Computed values

TPSS predicts that Hf₂CN (C2/m) (constrained to the Nb₂CN lattice) has a calculated band gap of 0.00 eV.
DFT-PBEsol gives CuInH₂O₂ (C2) (at p = 8 GPa) a calculated band gap of 0.00 eV.
DFT-HSE06 gives a sheet of chromium sulfide bromide (+1.2% in-plane uniaxial strain perpendicular to the shortest lattice vector) an EA of 5.40 eV.
SevenNet-0 (machine-learned potential) predicts that TaBiSr₂O₆ (P4/mmm) has a lowest zone-center optical phonon frequency (negative if imaginary) of -222.1 1/cm.
SevenNet-0 (machine-learned potential) predicts that Ga₃In₂YSc₃N₉ (P31m) has a formation energy of -0.78 eV per atom.
DFT (LDA) gives cubic SrTiO3 (Pm-3m) (+1% uniaxial strain along [001]) (remark: doubtful) an orientationally averaged effective hole mass (harmonic average) of 1.168 m_e.
DFT-PBEsol predicts that Ga₃P₂Sb (I4̄m2) ((110)-plane biaxial strain: -3%) has a lattice parameter a of 4.000 Å, a lattice constant c of 16.45 Å, a density of 4.963 g/cm³, an average nearest-neighbor distance of 2.397 Å, a minimum first-shell coordination distance d_min of Ga of 2.367 Å and a distance from Ga to its farthest first-shell neighbor of 2.551 Å.
PBEsol0 gives PbCdSeTe (R3m) (-0.8% uniaxial strain along [0001]) a calculated band gap of 1.09 eV.
PET-OMat-S (machine-learned potential) gives TiSiC2 (R3m) (remark: without LO-TO splitting) a top zone-centre optical mode of 733 1/cm.
DFT-r2SCAN predicts that Zn₄CdO₅ (R3m) (constrained to the MgZn₄O₅ lattice) has a calculated band gap of 0.50 eV.
revPBE gives SnHfSr₂O₆ (Fm3̄m) a mean atomic volume of 14.3 Å3/atom.
revPBE gives cubic HfO2 (Fm-3m) an orientationally averaged effective hole mass (harmonic average) of 0.730 m_e.
DFT-PBEsol gives Ba2ZrTiO6 (P4/mmm) (+3% uniaxial strain along [001], other dimensions held) a strain energy of 11.09 meV/atom and a uniaxial stress (tension positive) of 8.268 GPa.
r2SCAN+rVV10 gives Sc2SnHfO6 (R-3) (at 3 GPa) a mean atomic volume of 13.6 Å3/atom.
DFT-PBEsol gives a sheet of Sn₃HfS₈ a calculated minimum direct energy gap of 0.887 eV.
RPBE+D3 predicts that trigonal selenium (at p = 6 GPa) has a calculated band gap of 0.18 eV. In experiments on Se (hexagonal selenium, P3121) at ambient pressure, the band gap is 1.8 eV (quoted experimental value).